Compound  Symmetry  System  Functional  Remark  Result  experiment
quartz (silica)  P3221, no. 154  +2% (0001) biaxial strain, out-of-plane dimension fixed  PET-OMAD-S (machine-learned potential)  -  lowest optical phonon at the zone centre (negative if imaginary) 110.6 cm⁻¹  -
Al2PAs  Cm  +0.5% uniaxial strain along [100]  DFT-PBEsol  -  lattice constant a 13.13 Å; lattice constant b 3.940 Å; lattice constant c 6.813 Å; density 3.061 g/cm³; mean distance to the nearest neighbour 2.393 Å; shortest distance from Al to its first shell of neighbours 2.370 Å  -
hexagonal Na3Sb  P63/mmc  +1.5% biaxial strain in the (0001) plane, other dimensions held  WC  -  hole mass (harmonic mean over directions) 0.172 m_e; energy relative to the unstrained cell 2.265 meV/atom; mean in-plane stress, positive in tension 0.784 GPa  -
SrPbHf2O6  Amm2, no. 38  uniaxial [010] strain of -2.4%, laterally clamped  HSE06@PBE  -  theoretical smallest direct gap 4.617 eV  -
Zr2S2SeTe  -  isolated sheet  DFT-PBE  doubtful: the gap is so narrow that the bands may be inverted  mean electron mass 0.46 electron masses  -
Sr2Lu2MnO6  Cmce, no. 64  -  PBE+U  -  theoretical gap between filled and empty bands at the mesh's k-points, which can be wider than the band gap (0 if under 0.1 eV) 0.00 eV  -
InGaAsSb  Pm, no. 6  -  DFT-PBEsol  -  volume 28.4 Å³ per atom  -
PbGeCS  R3m, no. 160  -  DFT (LDA)  -  density of states within about 0.2 eV of the Fermi level 0.474 states/eV per atom; mean Fermi velocity 5.633 10⁵ m/s  -
rock-salt beryllium telluride  -  -  DFT-PBEsol  -  density 6.080 g/cm³; mean distance to the nearest neighbour 2.652 Å; lattice constant a 5.304 Å; shortest distance from Be to another atom 2.652 Å  BeTe (zincblende, F-43m): density = 5.09 g/cm³ (calculated (X-ray) density)
NbTeSe  -  isolated sheet  HSEsol  -  theoretical band gap 0.00 eV  -
Ni5Au3  I4/mmm, no. 139  (110) plane strained biaxially by -2%  DFT-PBE  -  net moment 0.28 μB per atom  -
WMoS4  P-6m2, no. 187  at a pressure of 0.5 GPa  r²SCAN+D3(BJ)-ATM  -  theoretical smallest direct gap 1.587 eV  WMoS4 (alloy, P63/mmc) at ambient pressure: smallest direct gap = 1.92 eV (80 K, reflectance)
B2 cobalt aluminide  -  uniaxial strain ∥ [111]: +2%  EAM (force field)  -  energy relative to the unstrained cell 3.918 meV/atom; uniaxial stress, positive in tension 5.587 GPa  -
Mn2Ir3Ni3  P4mm, no. 99  -  DFT-PBEsol  -  theoretical band gap 0.00 eV  -
In2GaAs2Sb  Cm  -  PET-OMat-S (machine-learned potential)  -  volume 29.7 Å³ per atom  -
Li4PbSe2I2  P4/mmm, no. 123  -  DFT-PBE  -  theoretical smallest direct gap 0.872 eV  -